Crystal; Space group; Case; measured; Functional; Remark; Result
TiCo6Ge3Si3; #156; -; -; PBE; -; E_form -0.40 eV atom⁻¹
FeB; Cmcm; -; FeB (FeB type, Pnma): saturation moment per atom = 0.56 μB (bulk magnetic measurements); LDA; -; total magnetic moment per atom 0.53 μB/atom
HfCo2Cu; P3m1; -; -; PBEsol; -; calculated bandgap 0.00 eV
NbMo; #65; under +0.75% shear between [010] and [100]; -; PBE; -; frequency of the lowest Γ-point optical mode (negative values denote imaginary frequencies) 190.0 cm-1
SrZrNi4P4; C2/m; -; -; r²SCAN; doubtful: it includes the strain energy of another functional's geometry; E_form -0.87 eV atom⁻¹
Pb4NF4Cl; #8; -; -; LDA; -; electron effective mass m* 0.68 m_e
ordered PbGe0.25Sn0.75; #3; -; -; r²SCAN; -; "lattice parameter a 6.624 angstrom; unit-cell edge length b 6.656 angstrom; cell length c 6.684 angstrom; density 7.085 g cm⁻³; nearest-neighbor distance averaged over all atoms 2.806 angstrom; angle β between the conventional lattice vectors a and c 90.22 degrees"
β-InSe; #194; -; -; r2SCAN+D3(BJ)-ATM; -; volume 29.9 A^3/atom
Ba2BiNbO6; #123; at the lattice parameters of Sr2BiNbO6; -; LDA; -; density of states within about 0.2 eV of the Fermi energy 0.126 states/eV per atom
ferruccite (NaBF4); Cmcm; -; volume = 12.11 Å³/atom (diffraction); PBE; -; volume 12.9 A^3/atom
ordered Hf0.5Ti0.5N; #123; -; -; PW91; -; volume 10.8 A^3/atom
Co2Ag3Cu; #10; -; -; PBEsol; -; E_form 0.37 eV atom⁻¹